At the PBEsol level, delafossite CuAlO2 (space group R-3m) shows a volume of 9.9 Å³ per atom. Experimentally, it has a volume of 10.04 Å³/atom (diffraction).